Calculated properties

We ran PBE on HfTi₃Si₃Ge in Pm, monoclinic ((010) biaxial strain, ε = +3.6%) and found that its lattice constant a is 5.294 Å, its lattice constant b is 3.608 Å, its lattice constant c is 6.928 Å, its density is 6.011 g/cm³, its mean distance to the nearest neighbour is 2.554 Å and its shortest distance from Ti to its first shell of neighbours is 2.570 Å.
In the lab, InP (F-43m) shows a volume of 25.27 Å³/atom (diffraction). When WZ indium phosphide is calculated with PET-OMAD-S (machine-learned potential), the volume is 25.4 Å³ per atom.